We ran SCAN on monoclinic Pt₃CoGe₂Si₂ (#6) (remark: doubtful: it includes the strain energy of another functional's geometry) and found that its formation energy is -0.64 eV per atom.

When orthorhombic TiCu (#38) is calculated with PBE, the cell volume per atom is 14.6 Å^3/atom. Experiment gives TiCu (P4/mmm) a volume of 14.08 Å³/atom (diffraction).